First-principles data

compound; symmetry; method; calculated band gap [eV]; expt.
orthorhombic TlTaWO6; Ima2, #46; hybrid DFT (HSE06); 4.76; -
monoclinic Cs2AgAuCl6; P21, #4; hybrid DFT (HSE06); 1.40; -
rhombohedral InSnTe; R-3m, #166; hybrid DFT (HSE06); 0.33; -
CuFeSe2; Pna21; r2SCAN+rVV10; 0.38; -
orthorhombic BeCO3; Ama2, #40; an optimally tuned hybrid; 10.21; -
sp-BeP2N4; -; hybrid DFT (HSE06); 5.02; -
orthorhombic BaBiO2Cl; Cmcm, #63; HSE06+D3; 4.42; band gap 3.71 eV (powder, UV-vis diffuse reflectance)
tetragonal CuAuI4; P42/mcm, #132; hybrid DFT (HSE06); 0.20; -